{"formula": "sodium orthothioborate", "sg": "C2/c, #15", "case": "+1.5% shear strain between [001] and [010]", "xc": "DFT-PBEsol", "static k value": 13.0}
{"formula": "hafnium zirconium titanium oxide (Hf2ZrTiO8)", "sg": "Amm2, #38", "xc": "TPSS", "remark": "doubtful: it includes the strain energy of another functional's geometry", "ΔEf [eV/atom]": -3.37}
{"formula": "bromargyrite (silver monobromide)", "case": "-1% biaxial strain in the (111) plane", "xc": "DFT-PBEsol", "lowest zone-centre optic mode frequency (negative when imaginary) [cm⁻¹]": 86.97}
{"formula": "ordered Sn0.2Si0.8", "sg": "Cm, #8", "case": "+1% biaxial strain in the (010) plane, other dimensions held", "xc": "DFT-PBE", "remark": "doubtful: the k-points may have missed a band edge, or a crossing of bands", "calculated band gap Eg [eV]": 0.27}
{"formula": "monoclinic cobalt diantimonide", "sg": "P2_1/c, #14", "case": "+1% biaxial strain in the (001) plane", "xc": "DFT-PBEsol", "calculated band gap Eg [eV]": 0.00, "observed": "unstrained CoSb2 (P21/c): band gap 0.17 eV (thermal gap)"}
{"formula": "ScBiSe2Te", "case": "sheet", "xc": "hybrid DFT (HSE06)", "calculated band gap Eg [eV]": 1.40}
{"formula": "SnPbSeTe", "sg": "R3m, #160", "xc": "PET-OMAD-S (machine-learned potential)", "atomic volume [Å3/atom]": 29.7}
{"formula": "HfVCN", "sg": "R3m, #160", "xc": "WC", "DOS within ~0.2 eV of EF [states/eV per atom]": 0.462, "mean carrier speed at the Fermi energy [10⁵ m/s]": 3.930}
{"formula": "Pb2SeTe", "sg": "P4/mmm", "case": "P2/m order with 67% unlike pairs", "xc": "DFT-PBE", "E − E(R-3m ordering) [meV per atom]": 26.10}
{"formula": "TiSeTe", "case": "sheet", "xc": "PBEsol+SOC", "remark": "doubtful", "workfunction [eV]": 4.91}
{"formula": "potassium nickel oxide (K2NiO2)", "sg": "I4/mmm, #139", "case": "-3.6% biaxial strain in the (001) plane, other dimensions held", "xc": "PW91", "net magnetic moment μ [μ_B/atom]": 0.40}
{"formula": "Heusler MnCo2Si", "sg": "Fm-3m", "xc": "MACE-MPA-0 (machine-learned potential)", "ΔEf [eV/atom]": -0.45, "observed": "formation enthalpy -169.6 kJ/mol (powder, 298 K, high-temperature direct synthesis calorimetry)"}
{"formula": "In2SbAs", "sg": "P-4m2", "xc": "DFT-PBEsol", "relative energy E_rel (reference: I-42d structure) [meV per atom]": 13.67}
{"formula": "monoclinic HfO2", "sg": "P21/c", "case": "+1% biaxial strain in the (010) plane", "xc": "HSE06@PBE", "calculated direct gap Eg,dir [eV]": 5.951, "observed": "unstrained HfO2 (monoclinic, P21/c): smallest direct gap 5.61 eV (powder, 300 K, diffuse reflectance)"}
{"formula": "Zr-W compound ZrW2", "sg": "Fd-3m, #227", "xc": "DFT (r2SCAN)", "DOS within ~0.2 eV of EF [states/eV per atom]": 0.419}
{"formula": "ordered Hf0.5Zr0.5O2", "sg": "I-4m2, #119", "xc": "DFT (r2SCAN)", "remark": "doubtful: two programs disagree under PBEsol", "birefringence Δn (ne − no)": -0.027}
{"formula": "ordered AlSb0.5As0.5", "sg": "R3m, #160", "case": "-2.4% biaxial strain in the (0001) plane", "xc": "PET-OMat-S (machine-learned potential)", "atomic volume [Å3/atom]": 25.9}
{"formula": "lutetium tritelluride", "case": "sheet, on the lattice of YTe3", "xc": "DFT-PBE", "DOS within ~0.2 eV of EF [states/eV per atom]": 0.259}
{"formula": "Mn3TeO6", "sg": "R-3", "xc": "DFT-PBEsol", "maximum site-projected spin moment [μ_B]": 4.430}
{"formula": "ordered Hg0.5Zn0.5S", "sg": "P3m1, #156", "xc": "DFT (LDA)", "ΔEf [eV/atom]": -0.67}
{"formula": "cesium gold selenide (CsAu3Se2)", "sg": "P-3m1, #164", "case": "-2.25% biaxial strain in the (10-10) plane, other dimensions held", "xc": "DFT-PBEsol", "⟨dNN⟩ [Å]": 2.641, "shortest Au–neighbor distance in the first coordination shell [Å]": 2.447, "longest center-to-vertex distance in the Au coordination polyhedron [Å]": 2.449}
{"formula": "LaIrSi3", "sg": "I4mm", "case": "-1% biaxial strain in the (001) plane", "xc": "DFT (r2SCAN)", "lattice constant a [Å]": 4.244, "lattice parameter c [Å]": 9.943, "ρ [g cm⁻³]": 7.702, "⟨dNN⟩ [Å]": 2.531, "shortest Ir–neighbor distance in the first coordination shell [Å]": 2.382, "longest center-to-vertex distance in the Ir coordination polyhedron [Å]": 2.389, "observed": "unstrained LaIrSi3 (I4mm): a = 4.278, c = 9.83 Å (diffraction)"}
{"formula": "PbCdPF", "sg": "P4/nmm", "xc": "r2SCAN+rVV10+SOC", "ΔEf [eV/atom]": -0.88}
{"formula": "ScIn2GaO6", "sg": "R3", "case": "+1.5% biaxial strain in the (0001) plane", "xc": "DFT-PBEsol", "CBM effective mass [m_0]": 0.26}
{"formula": "CaIn2Si2", "sg": "P4mm", "case": "+0.5% uniaxial strain along [001]", "xc": "DFT-PBEsol", "DOS within ~0.2 eV of EF [states/eV per atom]": 0.167, "strain-induced change in total energy [meV per atom]": 0.047, "σ (uniaxial, tension positive) [GPa]": 0.282}
{"formula": "AlBSb2", "case": "sheet", "xc": "DFT-PBE", "valence band maximum below the vacuum level [eV]": 4.80}
{"formula": "Ca4Nb2O9", "sg": "P-3m1", "xc": "DFT (r2SCAN)", "ρ [g cm⁻³]": 3.844, "⟨dNN⟩ [Å]": 2.078, "lattice constant a [Å]": 5.659, "lattice parameter c [Å]": 7.633, "d_avg (Ca site to first-shell neighbours) [Å]": 2.569}
{"formula": "cubic caesium tin bromide", "xc": "GLLB-SC", "CBM effective mass [m_0]": 0.16}
{"formula": "rutile SnO2", "sg": "P42/mnm", "xc": "GW (G0W0 from PBE)", "calculated direct gap Eg,dir [eV]": 2.436, "observed": "band gap 3.6 eV (tetragonal)"}
{"formula": "SnPtSe4", "sg": "P-3m1", "xc": "optB88-vdW", "DOS within ~0.2 eV of EF [states/eV per atom]": 0.157}
{"formula": "calcium aluminum hafnium oxide (CaAl2HfO6)", "sg": "I-42m, #121", "xc": "DFT-PBEsol", "ρ [g cm⁻³]": 6.313, "⟨dNN⟩ [Å]": 1.947, "lattice constant a [Å]": 5.128, "lattice parameter c [Å]": 7.373, "mean bond length between the Ca site and its 20 nearest neighbours [Å]": 2.830}
{"formula": "AlGa2NP2", "sg": "Imm2, #44", "xc": "DFT-PBE", "calculated band gap Eg [eV]": 0.38}